[r2SCAN] CaRuO3 in Pnma: mean linear thermal expansion at 300 K = 8.6 ppm/K, mean linear thermal expansion from 300 to 1000 K = 10.3 ppm/K, fully quasi harmonic thermal expansion at 300 K = 9.0 ppm/K, electrons part of thermal expansion = 0.1 ppm/K, mean Gruneisen parameter at 300 K = 1.64, thermal pressure at 300 K = 4.8 MPa/K
[r2SCAN] Ta6Zn7 in R-3m: mean linear thermal expansion at 300 K = 8.8 ppm/K, mean linear thermal expansion from 300 to 1000 K = 9.1 ppm/K, fully quasi harmonic thermal expansion at 300 K = 9.1 ppm/K, mean Gruneisen parameter at 300 K = 1.78, thermal pressure at 300 K = 4.6 MPa/K, zero point swelling = 0.32 % of volume
[r²SCAN+rVV10] Al4SbAs3 in P-43m: mean linear thermal expansion at 300 K = 4.5 ppm/K, mean linear thermal expansion from 300 to 1000 K = 5.3 ppm/K, fully quasi harmonic thermal expansion at 300 K = 4.6 ppm/K, mean Gruneisen parameter at 300 K = 0.63, thermal pressure at 300 K = 0.95 MPa/K, zero point swelling = 0.42 % of volume
[r²SCAN+U] spherocobaltite (CoCO3): mean linear thermal expansion at 300 K = 10.2 ppm/K, fully quasi harmonic thermal expansion at 300 K = 10.7 ppm/K, mean Gruneisen parameter at 300 K = 1.39, thermal pressure at 300 K = 3.8 MPa/K, zero point swelling = 0.95 % of volume, volume at 300 K = 9.51 Å³/atom; vs measured: volume = 9.39 Å³/atom (diffraction)
[r2SCAN] γ-Y2Si2O7: mean linear thermal expansion at 300 K = 1.6 ppm/K, mean linear thermal expansion from 300 to 1000 K = 2.8 ppm/K, fully quasi harmonic thermal expansion at 300 K = 1.6 ppm/K, mean Gruneisen parameter at 300 K = 0.31, thermal pressure at 300 K = 0.67 MPa/K, zero point swelling = 0.56 % of volume; vs measured: linear thermal expansion coefficient = 4 10⁻⁶/K (γ, approximate)
[r2SCAN] CrNb4S8 in P63/mmc: mean linear thermal expansion at 300 K = 8.9 ppm/K, mean linear thermal expansion from 300 to 1000 K = 9.9 ppm/K, fully quasi harmonic thermal expansion at 300 K = 9.2 ppm/K, electrons part of thermal expansion = 0.1 ppm/K, mean Gruneisen parameter at 300 K = 1.03, thermal pressure at 300 K = 2.1 MPa/K
[r2SCAN] rhombohedral LaGaO3: mean linear thermal expansion at 300 K = 9.4 ppm/K, mean linear thermal expansion from 300 to 1000 K = 10.8 ppm/K, fully quasi harmonic thermal expansion at 300 K = 10.0 ppm/K, mean Gruneisen parameter at 300 K = 1.82, thermal pressure at 300 K = 5.1 MPa/K, zero point swelling = 0.72 % of volume; vs measured: LaGaO3 (orthorhombic, Pnma): linear thermal expansion coefficient = 10.6 10⁻⁶/K (single crystal)
[r2SCAN] Sc3S in Cmcm: mean linear thermal expansion at 300 K = 12.4 ppm/K, fully quasi harmonic thermal expansion at 300 K = 13.1 ppm/K, electrons part of thermal expansion = 0.1 ppm/K, mean Gruneisen parameter at 300 K = 1.36, thermal pressure at 300 K = 2.6 MPa/K, zero point swelling = 0.57 % of volume
[r2SCAN] antifluorite Mg2Ge: mean linear thermal expansion at 300 K = 14.9 ppm/K, mean linear thermal expansion from 300 to 1000 K = 15.8 ppm/K, fully quasi harmonic thermal expansion at 300 K = 15.8 ppm/K, mean Gruneisen parameter at 300 K = 1.37, thermal pressure at 300 K = 2.4 MPa/K, zero point swelling = 0.71 % of volume; vs measured: linear thermal expansion coefficient = 15 10⁻⁶/K (300 K), Grüneisen parameter = 1.38 (high-temperature value, thermal expansion)
[r2SCAN] β-Ga2O3: mean linear thermal expansion at 300 K = 5.3 ppm/K, mean linear thermal expansion from 300 to 1000 K = 6.8 ppm/K, fully quasi harmonic thermal expansion at 300 K = 5.4 ppm/K, mean Gruneisen parameter at 300 K = 0.98, thermal pressure at 300 K = 2.8 MPa/K, zero point swelling = 0.71 % of volume; vs measured: linear thermal expansion coefficient = 7 10⁻⁶/K
[r2SCAN] Li2TaNbO6 in R3: mean linear thermal expansion at 300 K = 12.2 ppm/K, mean linear thermal expansion from 300 to 1000 K = 14.2 ppm/K, fully quasi harmonic thermal expansion at 300 K = 13.0 ppm/K, mean Gruneisen parameter at 300 K = 1.46, thermal pressure at 300 K = 4.3 MPa/K, zero point swelling = 1.08 % of volume
[r²SCAN+rVV10] 2H-MoTe2 in P63/mmc: mean linear thermal expansion at 300 K = 8.5 ppm/K, mean linear thermal expansion from 300 to 1000 K = 8.7 ppm/K, fully quasi harmonic thermal expansion at 300 K = 9.0 ppm/K, mean Gruneisen parameter at 300 K = 0.55, thermal pressure at 300 K = 0.83 MPa/K, zero point swelling = 0.23 % of volume
[r2SCAN] NiCu3 in Cmmm: mean linear thermal expansion at 300 K = 13.4 ppm/K, mean linear thermal expansion from 300 to 1000 K = 14.2 ppm/K, fully quasi harmonic thermal expansion at 300 K = 14.4 ppm/K, electrons part of thermal expansion = 0.1 ppm/K, mean Gruneisen parameter at 300 K = 2.00, thermal pressure at 300 K = 7.0 MPa/K
[r2SCAN] chalcopyrite ZnSnP2: mean linear thermal expansion at 300 K = 6.2 ppm/K, mean linear thermal expansion from 300 to 1000 K = 7.0 ppm/K, fully quasi harmonic thermal expansion at 300 K = 6.4 ppm/K, mean Gruneisen parameter at 300 K = 0.82, thermal pressure at 300 K = 1.3 MPa/K, zero point swelling = 0.46 % of volume
[r2SCAN] Zr3AlN in Cmcm: mean linear thermal expansion at 300 K = 6.7 ppm/K, mean linear thermal expansion from 300 to 1000 K = 7.4 ppm/K, fully quasi harmonic thermal expansion at 300 K = 6.9 ppm/K, mean Gruneisen parameter at 300 K = 1.37, thermal pressure at 300 K = 2.9 MPa/K, zero point swelling = 0.43 % of volume
[r2SCAN] Al7BN8 in Cm: mean linear thermal expansion at 300 K = 3.6 ppm/K, mean linear thermal expansion from 300 to 1000 K = 5.6 ppm/K, fully quasi harmonic thermal expansion at 300 K = 3.7 ppm/K, mean Gruneisen parameter at 300 K = 0.95, thermal pressure at 300 K = 2.3 MPa/K, zero point swelling = 0.87 % of volume